tetragonal MgBeSi$_2$P$_4$ (No. 82) by PET-OMAD-S (machine-learned potential) → volume 19 Å³/atom
tetragonal intermetallic CaZn$_2$Ag$_2$ (No. 139) by r²SCAN → volume 20 Å³/atom
rutile GeO2 (P42/mnm) by GGA-PBEsol → volume 9 Å³/atom [expt.: volume = 9.22 Å³/atom (diffraction)]
tetragonal AgIn$_2$AsTe$_2$ (No. 119) by PET-MAD-S 1.6 (machine-learned potential) → volume 32 Å³/atom
rhombohedral LuAgSSe (No. 166) by r²SCAN → volume 22 Å³/atom
Ba4SiGeS4Se4 (Pm) by r²SCAN → volume 29 Å³/atom
monoclinic WF$_3$ (tungsten fluoride) (No. 12), (001) in-plane biaxial strain of +0.8% by rVV10 → volume 12 Å³/atom
rhombohedral InGa$_2$Te$_2$ (indium gallium telluride) (No. 160) by LDA → volume 25 Å³/atom